Volume: calculated and measured

### hcp Tc (P63/mmc)
| source | value | notes |
|---|---|---|
| measured | 14.30 Å³/atom | diffraction |
| DFT (PBE) | 14.44 Å³/atom | calculated |
| MACE-MPA-0 (machine-learned potential) | 14.67 Å³/atom | calculated |
| r2SCAN meta-GGA | 14.2 Å³/atom | calculated |
| DFT (PBEsol) | 13.98 Å³/atom | calculated |
| r2SCAN+rVV10 | 14.1 Å³/atom | calculated |
| DFT-LDA | 13.75 Å³/atom | calculated |
| HSE06 hybrid DFT | 13.92 Å³/atom | calculated |
| PBE0 | 13.93 Å³/atom | calculated |

### Ba3Dy4O9 (R3)
| source | value | notes |
|---|---|---|
| measured | 17.13 Å³/atom | diffraction |
| r2SCAN meta-GGA | 17.01 Å³/atom | calculated |

### LaAs2 (Cc)
| source | value | notes |
|---|---|---|
| measured | 24.90 Å³/atom | 295 K, diffraction |
| r2SCAN meta-GGA | 25.57 Å³/atom | calculated |
| r2SCAN+rVV10 | 25.17 Å³/atom | calculated |

### Ba2BiSb2 (Immm)
| source | value | notes |
|---|---|---|
| measured | 36.55 Å³/atom | 293 K, diffraction |
| DFT (PBEsol) | 35.48 Å³/atom | calculated |
| r2SCAN+rVV10 | 36.57 Å³/atom | calculated |
| optB88-vdW | 38.66 Å³/atom | calculated |
| MACE-MPA-0 (machine-learned potential) | 37.38 Å³/atom | calculated |
| DFT (PBE) | 37.51 Å³/atom | calculated |
| r2SCAN meta-GGA | 37.31 Å³/atom | calculated |
| HSE06 hybrid DFT | 36.85 Å³/atom | calculated |

### Ce3Pd6Sb5 (Pmmn)
| source | value | notes |
|---|---|---|
| measured | 21.58 Å³/atom | diffraction |
| r2SCAN meta-GGA | 21.98 Å³/atom | calculated |

### Sr11Os4O24 (C2/c)
| source | value | notes |
|---|---|---|
| measured | 14.42 Å³/atom | diffraction |
| r2SCAN meta-GGA | 14.05 Å³/atom | calculated |

### Cu2(OH)3Cl (Pnma)
| source | value | notes |
|---|---|---|
| measured | 10.49 Å³/atom | diffraction |
| measured | 10.48 Å³/atom | diffraction |
| r2SCAN meta-GGA | 10.45 Å³/atom | calculated |
| r2SCAN+U | 10.47 Å³/atom | calculated |

### LSO (Lu2SiO5)
| source | value | notes |
|---|---|---|
| measured | 12.86 Å³/atom | 293 K, diffraction |
| measured | 12.84 Å³/atom | 293 K, diffraction |
| r2SCAN+rVV10 | 12.62 Å³/atom | calculated |
| r2SCAN meta-GGA | 12.8 Å³/atom | calculated |
| HSE06 hybrid DFT | 12.98 Å³/atom | calculated |

### NaAu(IO3)4 (P21/c)
| source | value | notes |
|---|---|---|
| measured | 15.13 Å³/atom | 293 K, diffraction |
| r2SCAN meta-GGA | 15.26 Å³/atom | calculated |

### hcp Ho
| source | value | notes |
|---|---|---|
| measured | 31.12 Å³/atom | diffraction |
| r2SCAN meta-GGA | 31.64 Å³/atom | calculated |
| vdW-DF3-opt2 | 29.86 Å³/atom | calculated |
| HSEsol | 31.02 Å³/atom | calculated |
| DFT (PBEsol) | 29.62 Å³/atom | calculated |
| vdW-DF-cx | 29.66 Å³/atom | calculated |
| LAK | 33.36 Å³/atom | calculated |
| HSE06 hybrid DFT | 32.39 Å³/atom | calculated |
| DFT (PBE) | 31.42 Å³/atom | calculated |

### Na4Si23 (Pm-3n)
| source | value | notes |
|---|---|---|
| measured | 19.64 Å³/atom | 200 K, diffraction |
| measured | 19.64 Å³/atom | diffraction |
| measured | 19.63 Å³/atom | diffraction |
| r2SCAN meta-GGA | 19.64 Å³/atom | calculated |

### hexagonal Sc3In (P63/mmc)
| source | value | notes |
|---|---|---|
| measured | 23.13 Å³/atom | diffraction |
| DFT (PBE) | 23.29 Å³/atom | calculated |
| DFT-LDA | 21.36 Å³/atom | calculated |
| r2SCAN meta-GGA | 23.14 Å³/atom | calculated |
| OFR2 | 22.77 Å³/atom | calculated |
| PBE0 | 23.14 Å³/atom | calculated |
| HSE06 hybrid DFT | 23.45 Å³/atom | calculated |
| DFT (PBEsol) | 22.32 Å³/atom | calculated |
| r2SCAN+rVV10 | 22.92 Å³/atom | calculated |

### Eu5SiO4Cl6 (C2/c)
| source | value | notes |
|---|---|---|
| measured | 21.33 Å³/atom | diffraction |
| r2SCAN meta-GGA | 20.96 Å³/atom | calculated |

### BaMg2Ge2 (I4/mmm)
| source | value | notes |
|---|---|---|
| measured | 24.71 Å³/atom | diffraction |
| OFR2 | 24.06 Å³/atom | calculated |
| r2SCAN meta-GGA | 24.72 Å³/atom | calculated |
| DFT (PBE) | 25.21 Å³/atom | calculated |
| DFT (PBEsol) | 24.2 Å³/atom | calculated |
| HSE06 hybrid DFT | 24.75 Å³/atom | calculated |
| r2SCAN+rVV10 | 24.43 Å³/atom | calculated |
| BEEF-vdW | 25.43 Å³/atom | calculated |
| DFT-LDA | 23.45 Å³/atom | calculated |

### Cs2BaP2O7 (P21/c)
| source | value | notes |
|---|---|---|
| measured | 18.54 Å³/atom | 296 K, diffraction |
| r2SCAN+rVV10 | 18.28 Å³/atom | calculated |
| r2SCAN meta-GGA | 18.77 Å³/atom | calculated |

### orthorhombic NH4BF4
| source | value | notes |
|---|---|---|
| measured | 9.42 Å³/atom | 140 K, diffraction |
| measured | 9.38 Å³/atom | diffraction |
| r2SCAN+rVV10 | 8.43 Å³/atom | calculated |
| r2SCAN meta-GGA | 8.76 Å³/atom | calculated |